DFT results

r2SCAN+rVV10 predicts that the Nb-V-Mo compound Nb5VMo2 [C2] (-3% uniaxial deformation along [100]) has an average volume per atom of 16.6 Å^3/atom. DFT (LDA) predicts that InMn2SbO6 [R3] (lattice parameters set to Mg2InSbO6 values) has a net spin moment of 1.00 μB per atom. DFT-HSE06 gives Sn3GeO8 [P-4m2] (+2% biaxial strain parallel to (110), zero out-of-plane strain) a calculated minimum vertical band gap of 2.970 eV. PBEsol+DMFT predicts that iron nickel telluride (FeNi2Te3) [R-3c] has a long-time d-shell moment in the paramagnet (maximum over sites) of 1.937 μB, a max. instantaneous d moment of 2.382 μB and a mass enhancement m*/m of 2.882. DFT-r2SCAN gives the La-Fe-Ru-Bi compound La6FeRuBi2 [R3m] an average volume per atom of 30.8 Å^3/atom. HISS predicts that magnesium scandium oxide (Mg2Sc6O) [Fm-3m] has a calculated band-gap energy of 0.00 eV. DFT-r2SCAN gives SrLa2S2F4 [I4/mmm] a lowest zone-center optical phonon frequency (negative if imaginary) of 73.18 cm⁻¹. HLE16 gives gallium aluminum phosphide (GaAl4P5) [I-4m2] an electron effective mass of 0.37 m0. DFT-r2SCAN predicts that barium calcium gold arsenide (BaCaAuAs) [F-43m] has a direction-averaged hole mass m_h (harmonic mean) of 0.267 m0. PET-OMat-S (machine-learned potential) predicts that Ca2SiSe4 [Ama2] has an average volume per atom of 26.7 Å^3/atom. PET-OMat-S (machine-learned potential) predicts that manganese tin bromide (MnSnBr6) [R-3] has an ω_max(Γ) of the simulation cell of 186.1 cm⁻¹. PBEsol+D3(BJ) gives strontium zinc copper oxide (Sr2ZnCuO4) [Amm2] (remark: doubtful: it includes the strain energy of another functional's geometry) a formation enthalpy of -1.97 eV atom⁻¹. r2SCAN+D3(BJ)-ATM predicts that calcium magnesium cadmium oxide (CaMg2CdO4) [Cmmm] (under biaxial strain of +3% in the (001) plane) (remark: without LO-TO splitting) has a highest Γ-point phonon frequency of 565 cm⁻¹. DFT-PBEsol gives Mg5SSe4 [Immm] a bulk modulus of 68 GPa. In experiments on CoSb3 (skutterudite, Im-3) at ambient pressure, the band gap is 0.23 eV. DFT-r2SCAN gives cobalt triantimonide (CoSb3) [Im-3] (pressurized to 0.5 GPa) a calculated band-gap energy of 0.45 eV. optB86b-vdW+U predicts that Hg2MoWO8 [C2] (remark: doubtful: it includes the strain energy of another functional's geometry) has a mixing energy relative to HgWO4 and HgMoO4 in the C2/c structure of -0.590 meV per atom. DFT-r2SCAN gives In5AlAs2Sb4 [P3m1] (remark: without LO-TO splitting) a highest Γ-point phonon frequency of 343 cm⁻¹. DFT-HSE06 gives the Ba-Zn-Ga-Al compound BaZnGa2Al [I-4m2] (+2% uniaxial deformation along [001]) an average volume per atom of 22.6 Å^3/atom. evGW0@r2SCAN gives SnBaTeO6 [P-6c2] a calculated minimum vertical band gap of 5.685 eV. DFT-PBEsol predicts that tungsten molybdenum aluminum nitride (WMo2AlN4) [P3m1] has a formation enthalpy of -0.50 eV atom⁻¹. DFT-PBEsol gives zinc cobalt nitride (Zn3CoN) [P4/mmm] (uniaxially strained by +2% along [001], zero transverse strain) (remark: without LO-TO splitting) a highest Γ-point phonon frequency of 674 cm⁻¹. PET-OMAD-S (machine-learned potential) predicts that hafnium titanium niobium nitride (HfTi4NbN6) [P4/mmm] has a modulus of rigidity (Hill average) of 146.3 GPa, an aggregate Young's modulus Y (VRH) of 368.5 GPa, a c11 of 446.4 GPa, a c12 of 219.7 GPa, a c13 of 102.8 GPa and a c33 of 550.2 GPa. In the lab, Cu2ZnSnS4 (I-4) shows a volume of 20.02 Å³/atom (293 K, diffraction). MS1 predicts that Cu2ZnSnS4 [I-4] has an average volume per atom of 20.1 Å^3/atom. DFT-PBEsol predicts that FrNa2AsS4 [I-42m] (+1.5% biaxial strain in the (100) plane) has a static dielectric constant of 7.6. DFT-PBEsol predicts that AlGaIn2SbP3 [Pm] has an average volume per atom of 24.7 Å^3/atom. DFT-PBEsol gives indium scandium aluminum oxide (In2ScAlO6) [R-3] an elastic Debye temperature θ_D of 571.1 K. PET-MAD-S 1.6 (machine-learned potential) predicts that the Y-Mg-Al-In compound Y6Mg2AlIn3 [I4mm] has a formation enthalpy of -0.45 eV atom⁻¹. When NiWO4 (P2/c) is measured, the ordered moment is 2.25 μB (for Ni, by neutron diffraction, on a single crystal). DFT (LDA) predicts that NiWO4 [P2/c] (remark: not the ground state) has a largest single-site spin moment (m_max) of 1.475 μB. DFT-PBEsol gives the Ta-Pd-Pt compound Ta10PdPt [C2/m] an average volume per atom of 17.1 Å^3/atom. As measured, SrZnO2 (Pnma) has a volume of 13.90 Å³/atom (diffraction). DFT-r2SCAN predicts that strontium zinc oxide (SrZnO2) [P3121] has an average volume per atom of 15.2 Å^3/atom. DFT-PBEsol predicts that aluminum tungsten oxide (Al2WO6) [P-31m] (-3.6% biaxial strain parallel to (0001), zero out-of-plane strain) has an energy relative to the unstrained structure of 49.48 meV per atom and an average in-plane normal stress (+ tensile, − compressive) of -25.52 GPa. DFT-HSE06 gives the Ni-Au-Zn compound Ni2AuZn3 [P4/mmm] a calculated band-gap energy of 0.00 eV.